- double perovskite Ba2NiMoO6 [Fm-3m]: DFT (PBEsol) V/N 13 Å^3/atom [lab value: volume 13.03 Å³/atom (diffraction)]
- CoNi<sub>3</sub>Ag<sub>4</sub> [R3m, no. 160]: r2SCAN meta-GGA (remark: doubtful) V/N 14 Å^3/atom
- Zr<sub>4</sub>IrRh<sub>3</sub>As<sub>4</sub> [P-43m, no. 215]: r2SCAN meta-GGA V/N 19 Å^3/atom
- Rb2TiWN4 [I-4], +2% biaxial strain in the (001) plane: DFT (PBEsol) V/N 19 Å^3/atom
- Ga<sub>5</sub>B<sub>3</sub>N<sub>7</sub>Sb [P3m1, no. 156]: r2SCAN+rVV10 V/N 11 Å^3/atom
- CuGeO<sub>3</sub> (copper metagermanate) [P2<sub>1</sub>/c, no. 14], ε<sub>biax</sub> = +1.5% in the (001) plane: PET-OMAD-S (machine-learned potential) V/N 10 Å^3/atom [lab value: unstrained CuGeO3 (Pmma): volume 11.98 Å³/atom (diffraction)]
- InAl<sub>3</sub>As<sub>2</sub>P<sub>2</sub> [P3m1, no. 156], under uniaxial strain of -1.5% in the [11-20] direction: r2SCAN meta-GGA V/N 23 Å^3/atom
- Ge4Te3Se [Pm-3m]: MACE-MPA-0 (machine-learned potential) V/N 26 Å^3/atom
- Zr<sub>3</sub>S [P6<sub>3</sub>22, no. 182]: GFN1-xTB (tight binding) V/N 29 Å^3/atom
- PuRu<sub>2</sub>Si<sub>2</sub> [Fmmm, no. 69]: DFT (PBEsol) (remark: not the ground state) V/N 16 Å^3/atom
- rutile-type tantalum(IV) oxide: SevenNet-0 (machine-learned potential) V/N 12 Å^3/atom [lab value: TaO2 (I41/a): volume 11.31 Å³/atom (diffraction)]
- P4S9 [P21/c], +1% uniaxial strain along [100]: PET-OMAD-S+D3(BJ) (machine-learned potential) V/N 22 Å^3/atom [lab value: unstrained P4S9 (P21/c): volume 25.03 Å³/atom (diffraction)]
- Ba<sub>6</sub>SnO<sub>8</sub> [Fm-3m, no. 225], ε<sub>biax</sub> = +1.5% in the (001) plane: PET-MAD-S 1.6 (machine-learned potential) V/N 21 Å^3/atom
- LaAgBiF [P4/nmm, no. 129]: HSE06 hybrid DFT V/N 22 Å^3/atom
- LaLu2TaO7 [Cmcm]: DFT (PBEsol) V/N 13 Å^3/atom
- Ba2MgSeO6 [Fm-3m], +1.2% biaxial strain in the (001) plane: r2SCAN meta-GGA V/N 13 Å^3/atom
- Fe<sub>5</sub>Ge [P-3m1, no. 164], ε<sub>biax</sub> = +0.5% in the (11-20) plane: DFT (PBEsol) V/N 11 Å^3/atom
- Ni<sub>2</sub>Co<sub>3</sub>RuSi<sub>4</sub> [Pmm2, no. 25]: DFT (PBEsol) V/N 12 Å^3/atom
- Cd<sub>2</sub>HgZn<sub>2</sub>Te<sub>5</sub> [R3m, no. 160], R3m ordering, 30% unlike pairs: PET-OMat-S (machine-learned potential) V/N 34 Å^3/atom
- RuPtNi<sub>4</sub>Si<sub>6</sub> [Pmm2, no. 25]: OFR2 V/N 12 Å^3/atom
- Re<sub>3</sub>Al<sub>5</sub> [Cmmm, no. 65]: SevenNet-0 (machine-learned potential) (remark: doubtful: it relaxed to a cell whose proportions differ from the given one's by over 8%) V/N 15 Å^3/atom
- Pd8Sn2Bi [C2/m], -0.8% uniaxial strain along [100]: r2SCAN meta-GGA V/N 17 Å^3/atom
- Ag4CdHgSn2S4Se4 [P1], at 2 GPa: r2SCAN meta-GGA V/N 25 Å^3/atom
- Pb<sub>5</sub>HgSe<sub>6</sub> [C2/m, no. 12]: r2SCAN meta-GGA V/N 29 Å^3/atom
- Wadsley–Roth Nb<sub>12</sub>WO<sub>33</sub>, ε<sub>biax</sub> = +0.5% in the (100) plane: SevenNet-0 (machine-learned potential) V/N 15 Å^3/atom
- MoWCr<sub>4</sub> [Pmma, no. 51]: PET-OMat-S (machine-learned potential) V/N 13 Å^3/atom
- Mn<sub>2</sub>IrO<sub>4</sub> [P2/m, no. 10]: DFT (PBEsol) V/N 11 Å^3/atom
- Ba<sub>2</sub>AlO<sub>4</sub> [I4/mmm, no. 139]: DFT (PBEsol) V/N 14 Å^3/atom
- YbAsO4 [I41/amd], -1.5% uniaxial strain along [001]: DFT (PBEsol) V/N 12 Å^3/atom [lab value: unstrained YbAsO4 (I41/amd): volume 12.64 Å³/atom (293 K, diffraction)]
- Zr<sub>2</sub>S<sub>2</sub>TeSe [Pmc2<sub>1</sub>, no. 26]: rev-vdW-DF2 V/N 26 Å^3/atom
- La<sub>2</sub>Pt<sub>8</sub>NiPd [P6/mmm, no. 191], ε<sub>biax</sub> = -1% in the (10-10) plane: r2SCAN meta-GGA V/N 18 Å^3/atom
- Co<sub>2</sub>Ge (dicobalt germanide) [Pnma, no. 62], under uniaxial strain of -1.6% in the [010] direction: PET-OMat-S (machine-learned potential) V/N 12 Å^3/atom